Simulation summary

DFT-r2SCAN run on Th3Si2 (space group P4/mbm, no. 127), (100) face finished: surface energy = 1.52 J/m2
DFT-r2SCAN run on CuSiBSe4 (space group I-4, no. 82) finished: volume = 20.0 Å³/atom
r2SCAN+rVV10 run on LuAu2 (space group I4/mmm, no. 139), (001) face finished: surface energy = 1.76 J/m2
DFT-r2SCAN run on BaNiSi3O9 (space group P-6c2, no. 188) finished: volume = 12.6 Å³/atom
BEEF-vdW against the same mixture run on MoTeO6 (space group R-3, no. 148), compare: mixture finished: energy in BEEF-vdW above the mixture of its competing phases = 73 meV per atom
DFT-r2SCAN run on D023-ZrGa3 (space group I4/mmm, no. 139) finished: net moment = 0.00 μB/atom
DFT-PBE run on BaAuSb (space group P6_3/mmc, no. 194) finished: energy of formation = -0.94 eV/atom
HISS run on ZrSiO4 (space group I4_1/amd, no. 141) finished: computed band gap by HISS = 7.43 eV, computed excess of the least direct gap over the band gap by HISS = 0.31 eV; vs observed: band gap 7.1 eV (estimate from synchrotron-excited luminescence spectra)
DFT-r2SCAN run on TlAlS2 (space group C2/c, no. 15) finished: volume = 25.7 Å³/atom
DFT-r2SCAN run on ReGaSi (space group P4/nmm, no. 129) finished: volume = 13.6 Å³/atom
DFT-r2SCAN run on YVSi (space group P4/nmm) finished: energy of formation = -0.63 eV/atom
r2SCAN+rVV10 run on RaAuSb (space group P6_3/mmc, no. 194), (10-12) face finished: surface energy = 0.68 J/m2